Computed values

Q: What does mBEEF give for orthorhombic HfZr2TiN4 (Pmmm)?
A: The density of states N(E) averaged over approximately EF ± 0.4 eV is 0.352 states/eV per atom.

Task: estimate the TASK result for triclinic Se2S (P1) (-3.6% biaxial strain parallel to (001), zero out-of-plane strain).
Answer: harmonic average of the effective mass of holes over crystal directions 1.521 m_e

Q: What does PBEsol give for Sr4Ga3Ge (Pmm2)?
A: The calculated band-gap energy is 0.00 eV.

Q: What does PET-MAD-S 1.6+D3(BJ) (machine-learned potential) give for NaLi2AgI4 (I-4)?
A: The energy relative to the I-42m ordering is -0.536 meV per atom.

Task: estimate the r2SCAN-L result for FePdAs (P4/nmm) (on the lattice of FePdP).
Answer: density of states N(E) averaged over approximately EF ± 0.2 eV 0.695 states/eV per atom, spin polarization around the Fermi energy -74.97 % and highest spin magnetic moment among all atomic sites 1.134 μ_B

Task: estimate the PBEsol result for RhSn (Pm-3m).
Answer: mean atomic volume 16.7 Å³/atom
In experiments on RhSn (P213), the volume is 16.90 Å³/atom (diffraction).

Q: What does LDA give for BaNa6As (R-3m)?
A: The density of states N(E) averaged over approximately EF ± 0.2 eV is 0.541 states/eV per atom.

Q: What does optB88-vdW give for TiPdNiAl (P-6m2) (on the lattice of HfPdNiAl)?
A: The density of states N(E) averaged over approximately EF ± 0.2 eV is 0.807 states/eV per atom.

Task: estimate the PET-OMat-S (machine-learned potential) result for monoclinic In4AsSb3 (Pc).
Answer: bulk modulus 38 GPa

Q: What does GFN1-xTB (tight binding) give for Pb5HgSeTe5 (P3m1)?
A: The bulk modulus is 90 GPa.

Q: What does LDA give for orthorhombic Cu2ZnGaTe4 (Aem2) (remark: doubtful: it includes the strain energy of another functional's geometry)?
A: The energy relative to the I-42m ordering is 13.84 meV per atom.

Task: estimate the PBEsol+DMFT result for cubic Sr2RuAlSe6 (Fm-3m).
Answer: maximum dynamically screened moment of a d shell in the paramagnetic state 0.558 μ_B, maximum short-time (τ = 0) d-shell moment 1.519 μ_B and mass enhancement factor 1.200